DFT results

[r²SCAN] CuAu-type NbIr, calcium-for-niobium substitution (Ca_Nb), on 1 of 16 sublattice sites (remark: doubtful): energy of substitution = 1.9 eV
[PBEsol] Ti3Fe8Al [R3m], neutral titanium vacancy (V_Ti) (next to 1 Al, 12 Fe and 3 Ti), 36-atom supercell (remark: doubtful): average outward displacement of the defect's nearest neighbors = -0.028 angstrom, largest atomic shift in the host crystal = 0.183 angstrom
[r²SCAN] Mn3Co(110) slab [P4/mmm], slab thickness = 7.9 Å: density of states within about 0.2 eV of the Fermi energy = 0.602 states/eV per atom, near-EF spin polarization = -56.84 %, highest spin moment of any atom = 4.183 Bohr magnetons
[HSE06] Zr4TiIn3 [I4/mmm], (100) surface, 8.7 Å film: density of states within about 0.2 eV of the Fermi energy = 0.773 states/eV per atom
[r²SCAN] RuCrP2 [Pmc21]: heat of formation = -0.5 eV atom⁻¹
[WC] antimony oxysulfide [Cmc21] (remark: doubtful: it relaxed to a cell whose proportions differ from the given one's by over 8%): K0 = 53 GPa
[PET-OMat-S (machine-learned potential)] MgGa2SiN4 [I-42m], cadmium-for-gallium substitution (Cd_Ga), on 1 of 10 sublattice sites: energy of substitution = 3.0 eV
[HSE06] ZrTaNb4N6 [P3m1], neutral Ta-on-Zr antisite, 48-atom cell: density of states within about 0.4 eV of the Fermi energy = 0.186 states/eV per atom
[LDA] InB3N4 [P3m1], neutral nitrogen vacancy (V_N) (site 1 of 4), 32-atom host supercell, chemical potentials taken from the elemental phases (remark: doubtful: it includes the strain energy of another functional's geometry): formation energy E_f = -1.2 eV
[HSE06] MgScAu2(11-20) slab [P63/mmc], slab thickness = 11.3 Å: work function φ = 3.9 eV
[r²SCAN] copper(II) hexafluorozirconate(100) slab [C2/m], slab thickness = 8.6 Å: net magnetic moment μ = 0.1 Bohr magnetons per atom
[HSE06] Fe2Pd8Au(001) slab [C2/m], slab thickness = 11.8 Å: net magnetic moment μ = 0.9 Bohr magnetons per atom
[HSE06] GdTlTe2 [R-3m]: net magnetic moment μ = 1.8 Bohr magnetons per atom
[optPBE-vdW] Au2Al, (001)-oriented film, t ≈ 11 Å, outermost Au atoms replaced with Cu: density of states within about 0.2 eV of the Fermi energy = 0.283 states/eV per atom
[vdW-DF-cx] HfSnS4 [P3m1], niobium-for-hafnium substitution (Nb_Hf) (site 1 of 2), on 1 of 6 sublattice sites (remark: doubtful: it includes the strain energy of another functional's geometry): energy of substitution = 2.3 eV
[LDA] NaAlSi(100) slab [P4/nmm], slab thickness = 6.2 Å: surface formation energy = 0.8 J m-2
[optPBE-vdW] LiNbO3-type MgTiO3 [R3c], Cd substituting for Ti, 1 in 8: total spin moment ms of the cell = 1.999 Bohr magnetons, highest spin moment of any atom = 0.257 Bohr magnetons
[PET-MAD-S 1.6+D3(BJ) (machine-learned potential)] Bi8SeS5Te6 [Pm]: K0 = 25 GPa
[PBEsol] Mn3Co3Si2 [R3m] (remark: doubtful: the cells may be in different spin or electronic states, so their differences needn't come from the stated change): density of states within about 0.2 eV of the Fermi energy = 0.554 states/eV per atom, near-EF spin polarization = 97.54 %, highest spin moment of any atom = 2.864 Bohr magnetons
[optB88-vdW] Hf2CN [R3m], neutral nitrogen-on-carbon antisite defect (N_C), 28-atom supercell: density of states within about 0.4 eV of the Fermi energy = 0.328 states/eV per atom
[HISS] Au4In2SnSb(100) slab [I4/mmm], slab thickness = 5.6 Å (remark: doubtful: it includes the strain energy of another functional's geometry): surface formation energy = 0.4 J m-2
[r²SCAN] TaIrSi(001) slab [Pnma], slab thickness = 7.3 Å: density of states within about 0.2 eV of the Fermi energy = 0.577 states/eV per atom
[PBEsol] stannous oxide(010) slab [P212121], slab thickness = 13.6 Å: surface formation energy = 0.5 J m-2
[DD-r²SCANH] magnesium molybdate [Cmcm], neutral magnesium vacancy (V_Mg), 36-atom supercell (remark: doubtful): calculated largest gap near EF = 3.826 eV [experimental value: undoped MgMoO4 (C2/m): band gap 4.97 eV (single crystal, optical absorption edge)]